DFT results

Crystal & Space group & Case & experiment & Method & Result \\
\hline
TeZn & - & (110) in-plane biaxial strain of -0.5% & unstrained TeZn (zincblende, F-43m): hole mass 0.65 m_e & rSCAN & hole effective mass (harmonic mean over directions) 0.226 mₑ; elastic strain energy 0.623 meV atom⁻¹; average in-plane stress (tensile positive) -0.513 GPa \\
trigonal HfO$_{2}$ & P3$_{2}$21, no. 154 & - & - & PBEsol & mean nearest-neighbour distance 1.936 angstrom; a-axis lattice constant 6.125 angstrom; average of the 4 shortest interatomic distances from the Hf site 1.936 angstrom \\
cubic F$_{3}$KV & Pm$\bar{3}$m, no. 221 & in the KMgF$_{3}$ lattice & - & PBE+U & largest on-site spin moment 2.594 Bohr magnetons \\
trigonal Al$_{2}$GaP$_{2}$Sb & P3m1, no. 156 & - & - & HSE06@PBE & theoretical E$_{gap}$ 0.80 eV \\
L12 In$_{3}$Y & - & - & resistivity 8 μΩ cm (single crystal, 295 K, four-wire resistance) & r2SCAN & electron-phonon resistivity at 300 K 13.2 μΩ cm \\
Cu & Fm-3m & - & volume 11.81 Å³/atom (diffraction) & PET-OMat-S (machine-learned potential) & average volume per atom 11.8 A^3/atom \\
trigonal AgRhRu$_{2}$ & P3m1, no. 156 & - & - & PET-OMat-S (machine-learned potential) & minimum optical phonon frequency ω$_{min}$ at the Γ point (imaginary modes negative) 67.81 cm-1 \\
hexagonal diamond Si & - & - & Si (diamond, Fd-3m): bulk modulus 97.83 GPa (single crystal, from stiffness constants) & PBEsol & bulk elastic modulus 94 GPa \\
cubic Cl$_{6}$Cs$_{2}$Se & Fm$\bar{3}$m, no. 225 & - & - & LDA & hole effective mass (harmonic mean over directions) 2.259 mₑ \\
zinc blende AlP & F$\bar{4}$3m, no. 216 & +1.6% (110) biaxial strain, out-of-plane dimension fixed & unstrained AlP (F-43m): smallest direct gap 3.6 eV (298 K) & HSE06@PBE & theoretical minimum direct band gap 3.761 eV \\
rock salt CsF & Fm$\bar{3}$m, no. 225 & - & bulk modulus 23.5 GPa (rock-salt) & PBEsol & bulk elastic modulus 26 GPa \\
InGaNSb & R3m & - & - & MACE-MPA-0 (machine-learned potential) & average volume per atom 22.2 A^3/atom \\